## orthorhombic tridymite (silica) (No. 20)
Tersoff (force field) results
cell volume per atom: 15.7 Å3/atom
measured: volume = 15.08 Å³/atom (diffraction)

## InAl3O6 (R3), Mg substituting for In, 1 in 4
PBE results
remark: doubtful: the moment doesn't fit the electron count, so bands are partly filled on this k-mesh
M_tot per cell: 0.897 Bohr magnetons
max. atomic spin moment m_s: 0.041 Bohr magnetons

## BaSi (Cmcm)
r2SCAN results
cell volume per atom: 31.6 Å3/atom
measured: volume = 30.97 Å³/atom (diffraction)

## HfTi2Nb3C3N3 (No. 8)
PBEsol results
calculated energy band gap: 0.00 eV

## CoPtAl2(110) surface (No. 123), 4.2 Å thick layer
r2SCAN results
DOS near E_F (about ±0.2 eV): 0.508 states/eV per atom
spin polarization near the Fermi level: -13.53 %
max. atomic spin moment m_s: 1.420 Bohr magnetons

## B1 rubidium fluoride(001) surface, 14.0 Å thick layer
SevenNet-l3i5 (machine-learned potential) results
γ_surf: 0.16 J/m^2

## TiMoTe4 (No. 187), antimony replacing tellurium (next to 3 Mo), on 1 of 16 sublattice sites
PET-MAD-S 1.6 (machine-learned potential) results
remark: doubtful: it includes the strain energy of another functional's geometry
substitutional energy: 0.88 eV

## marcasite-type OsP2 (Pnnm), (010) surface, 11.8 Å film
LDA results
electron affinity (EA): 5.05 eV

## HfMoC (No. 156), boron replacing carbon, on 1 of 9 sublattice sites
PBE results
unit cell dimension a: 3.140 Å
lattice constant c: 5.011 Å
average distance from the dopant site to its 6 nearest neighbors: 2.253 Å
change in cell volume per atom: 0.489 %

## SbNbSe4 (P2/m), sheet, 1 layer
PBE results
DOS near E_F (about ±0.2 eV): 0.210 states/eV per atom

## NbW2CN2(11-20) surface (No. 187), 5.8 Å thick layer
PBE results
DOS near E_F (about ±0.2 eV): 0.488 states/eV per atom

## ZrTiSi2(100) surface (No. 31), 3.7 Å thick layer
PBEsol results
DOS near E_F (about ±0.2 eV): 0.747 states/eV per atom

## aluminum antimonide(110) surface, 6.6 Å thick layer
SCAN results
calculated energy band gap: 0.23 eV
measured: bulk AlSb (F-43m): band gap = 1.58 eV (indirect)

## ScTlS2(11-20) surface (No. 194), 9.3 Å thick layer
LDA results
remark: doubtful: it includes the strain energy of another functional's geometry
γ_surf: 0.77 J/m^2

## Ga2SeS (No. 187), cadmium replacing gallium (next to 1 Ga and 3 Se), on 1 of 16 sublattice sites
LDA results
remark: doubtful: it includes the strain energy of another functional's geometry
substitutional energy: 1.26 eV

## Hf2TaNbTi4O16 (No. 44)
HSE06 results
net spin moment: 0.08 μB/atom

## HfZr7C8 (No. 12)
PET-OMat-S (machine-learned potential) results
Debye temperature derived from elastic moduli: 648.8 K

## hexagonal CsMgCl3 (P63/mmc), neutral Cl vacancy, 30-atom cell, from the pure elements
SevenNet-l3i5 (machine-learned potential) results
E_form: 2.49 eV

## Ga2AlN2P (No. 156)
PW91 results
DOS near E_F (about ±0.4 eV): 0.066 states/eV per atom

## nickel monosilicide, slab model of the (010) surface, ~10 Å thick
PBEsol results
DOS near E_F (about ±0.2 eV): 0.358 states/eV per atom

## PbSi3C4 (No. 156)
PBEsol results
Debye temperature derived from elastic moduli: 678.2 K

## ScIn5Y2N8 (No. 6)
PBEsol results
cell volume per atom: 12.8 Å3/atom

## 3R-copper indium oxide(11-20) surface, 6.6 Å thick layer
r2SCANh results
ionization energy: 5.09 eV

## InYAl2N4 (No. 111), neutral yttrium vacancy, supercell of 32 atoms
HSE06 results
calculated energy of the lowest unoccupied state relative to the highest occupied state: 0.715 eV
M_tot per cell: 3 Bohr magnetons
max. atomic spin moment m_s: 0.493 Bohr magnetons

## HfTiV2O8 (No. 71)
SevenNet-l3i5 (machine-learned potential) results
compression modulus: 222 GPa

## L12 Pd3Fe(111) surface (No. 221), 11.2 Å thick layer
LDA results
work function: 5.36 eV

## GeSiO4 (No. 109), bismuth replacing germanium, on 1 of 6 sublattice sites
LDA results
remark: doubtful
substitutional energy: 5.73 eV

## InPbTe2(110) surface (No. 123), 6.3 Å thick layer
PET-OMat-S (machine-learned potential) results
γ_surf: 0.10 J/m^2

## Janus SnSSe (P3m1)
SCAN results
calculated smallest direct gap: 1.587 eV

## Sn2GeSiO8 (P2/m), neutral O vacancy (next to 1 Ge and 2 Sn), 48-atom cell
PBEsol results
average outward movement of the atoms coordinating the defect site: -0.056 Å
largest atomic shift in the host crystal: 0.167 Å

## MgZnBr4 (No. 12)
HSE06@PBE results
calculated energy band gap: 4.53 eV

## AlInGa2Sb4 (No. 6)
PBE results
compression modulus: 43 GPa